DFT results

1. Li4HgN2 (space group R-3m): PBEsol bulk modulus 67 GPa
2. wurtzite ZnSe, ε_[11-20] = +1%, uniaxial: PBEsol+U strain energy per atom 0.527 meV atom⁻¹, uniaxial stress (tension positive) 0.748 GPa
3. LiGaSe2 (space group P3m1): MS2 calculated min. direct gap 0.340 eV [expt.: LiGaSe2 (Pna21): band gap = 3.66 eV (at 80 K, from the optical absorption edge, on a single crystal)]
4. HfCu2Si2 (space group I4/mmm): MS0 cell volume per atom 13.8 A^3/atom
5. ZrPt2Cu (space group I4/mmm): TM calculated band gap 0.00 eV
6. ordered NaBr0.75Cl0.25 (space group Amm2): r2SCAN m_e* 0.44 m0
7. Nb2Ni (space group Fmmm): HSE06 bulk modulus 195 GPa
8. TaW3CN3 (space group P3m1): PBEsol density of electronic states g(E) within roughly 0.2 eV on either side of the Fermi level 0.733 states/eV per atom, isotropic shear modulus μ (Hill approximation) 46.99 GPa, VRH Young's modulus 133.6 GPa, elastic constant C11 328.4 GPa, elastic constant C12 205.0 GPa, elastic constant C13 271.8 GPa
9. Pt3Si2 (space group R-3m): LDA (remark: doubtful: it includes the strain energy of another functional's geometry) enthalpy of formation -0.44 eV atom⁻¹
10. Ti2NbC2Si (space group P-6m2): r2SCAN+D3(BJ)-ATM enthalpy of formation -0.88 eV atom⁻¹
11. ordered Sn0.5Ge0.5 (space group C2/m), at p = 8 GPa: mBEEF calculated band gap 0.28 eV
12. L12 Mg3In (space group Pm-3m): HSE06 calculated band gap 0.00 eV [expt.: band gap = 0 eV (AuCu3 type, a metal, no gap)]
13. Li2CrOBr5 (space group Cm): PBEsol net magnetization 0.11 Bohr magnetons per atom
14. Ti3VC2N2 (space group Cmmm): HISS density of electronic states g(E) within roughly 0.2 eV on either side of the Fermi level 0.304 states/eV per atom
15. BeZnGe2As4 (space group I-4), +1% [110] uniaxial strain, lateral dimensions fixed: r2SCAN+D3(BJ) calculated min. direct gap 1.073 eV
16. Zr3Se2Te4 (space group P-3m1): rVV10 elastic constant C33 43.37 GPa, elastic constant C44 13.45 GPa, ν_H 0.236
17. Mo4Cu3Pt (space group Fmm2), on the lattice of Mo4Ir3Pt: LDA density of electronic states g(E) within roughly 0.2 eV on either side of the Fermi level 0.734 states/eV per atom
18. Sr3Se2Te (space group P-3m1): GLLB-SC hole effective mass (harmonic mean over directions) 0.574 m0
19. TiCo2Ni (space group P4/mmm): PBEsol lowest zone-center optical phonon frequency (negative if imaginary) 197.4 cm⁻¹
20. Na2TlInBr4 (space group P2/m), ε_[100] = -1.5%, uniaxial: HSE06 maximum first-shell bond length around bromine 3.339 Å, average Poisson strain 0.478 %
21. CsNaHgS2 (space group I-4m2): r2SCAN a-axis length 4.430 Å, unit-cell edge length c 14.31 Å, crystal density 4.973 g/cm3, mean nearest-neighbour distance 2.889 Å
22. CaCuO2 (space group P4/mmm): r2SCAN (remark: without LO-TO splitting) maximum zone-center phonon frequency (no LO-TO splitting) 600 cm⁻¹ [expt.: CaCuO2 (infinite-layer, P4/mmm): highest zone-centre phonon = 573 cm⁻¹ (film, 300 K, infrared reflectivity)]
23. RuSF (space group P3m1): r2SCAN+rVV10 lowest zone-center optical phonon frequency (negative if imaginary) 216.1 cm⁻¹
24. ordered Mg0.5Zn0.5S (space group P3m1), at p = 2 GPa: B3LYP calculated min. direct gap 4.069 eV